Crystal & Space group & System & Theory & Remark & Result & measured \\
\hline
Ni$_4$AuCuSn$_2$ & No. 166 & (0001) biaxial strain, ε$_∥$ = +4.5%, ε$_⊥$ = 0 & PBE & - & density of electronic states g(E) within roughly 0.2 eV on either side of the Fermi level 0.664 states/eV per atom; strain energy 54.80 meV atom⁻¹; average in-plane stress (σ$_{xx}$ + σ$_{yy}$)/2 (tensile > 0) 11.69 GPa & - \\
GeHf$_2$N$_4$ & No. 6 & - & PBE & doubtful: it includes the strain energy of another functional's geometry & E$_{form}$ -1.1 eV per atom & - \\
ordered Hf$_{0.25}$Ti$_{0.75}$N & No. 187 & - & MACE-MPA-0 (machine-learned potential) & - & E$_{form}$ -1.7 eV per atom & - \\
Na$_2$SrPbS$_4$ & No. 121 & - & r²SCAN & - & ρ$_{calc}$ 3.743 g/cm³; average distance from each atom to its closest neighbor 2.628 Å; lattice parameter a 7.357 Å; lattice parameter c 7.689 Å; average of the 4 shortest interatomic distances from the Pb site 2.497 Å & - \\
CuGaSiO4 & Cc, #9 & +1.5% isotropic strain within the (001) plane & PBE & without LO-TO splitting & ω$_{max}$(Γ) 949 cm^-1 & - \\
CsCl-type CoSi & Pm-3m & +1.2% biaxial strain in the (111) plane & PET-OMat-S (machine-learned potential) & without LO-TO splitting & ω$_{max}$(Γ) 288 cm^-1 & unstrained CoSi (B20 cubic, P213): highest zone-centre phonon = 423.4 cm⁻¹ (single crystal, 40 K, inelastic neutron scattering) \\
Bi$_4$PO$_4$I & No. 12 & - & SevenNet-l3i5 (machine-learned potential) & - & mean atomic volume 20 Å^3/atom & - \\
CsW$_2$N$_6$ & No. 227 & - & PBE & - & density of electronic states g(E) within roughly 0.4 eV on either side of the Fermi level 1.013 states/eV per atom & - \\
Ga$_2$BAs$_3$ & No. 156 & - & MACE-MPA-0 (machine-learned potential) & - & mean atomic volume 21 Å^3/atom & - \\
CaMnPb & P4/nmm & - & PBEsol & not the ground state & ρ$_{calc}$ 6.733 g/cm³; average distance from each atom to its closest neighbor 2.951 Å; lattice parameter a 4.495 Å; lattice parameter c 7.378 Å; average of the 4 shortest interatomic distances from the Pb site 2.797 Å & - \\
P-AuBr & - & -2.25% strain along [100], no Poisson relaxation & HSE06@PBE & - & computed min. direct gap 2.312 eV & - \\
wurtzite CdTe & No. 186 & - & PBEsol & - & elastic tensor component C$_{33}$ 72.18 GPa; elastic tensor component C$_{44}$ 11.85 GPa; ν$_H$ 0.349; longitudinal sound velocity v$_l$ (polycrystalline) 3.214 km s⁻¹; transverse acoustic velocity v$_T$ in polycrystalline form 1.549 km s⁻¹; elastic-constant Debye temperature T$_D$ 160.3 K & CdTe (F-43m): longitudinal speed of sound = 3.08 km/s, Debye temperature = 158 K; CdTe (zincblende, F-43m): Poisson's ratio = 0.41, transverse speed of sound = 1.7 km/s (300 K) \\